Calculated properties

ZnCuAgGeTe4 [I-4], temperature: 300, grain: 20 by r²SCAN -> lattice thermal conductivity along the c axis at 300 K (BTE, r2SCAN) 3.47 W/(m K)
hydrazine bisborane [Pc] by r²SCAN -> density 0.94 g/cm³, energy above the lowest-energy combination of other phases 54 meV/atom, E_coh 3.58 eV atom⁻¹
Ni12Li2P7 [P-6] by r²SCAN+rVV10 -> volume per atom 11 Å3/atom [experiment: volume 12.07 Å³/atom (diffraction)]
HgMgTe2 [R3m] by G₀W₀@r²SCAN -> G₀W₀ onset energy for fast impact ionization by hot electrons 5.96 eV, theoretical E_g (G0W0, as used in the ionization rates) 1.19 eV, G0W0 onset of fast hole-initiated impact ionisation 3.8 eV, electron lifetime τ(E_c + 15 eV) from G_0W_0 0.55 fs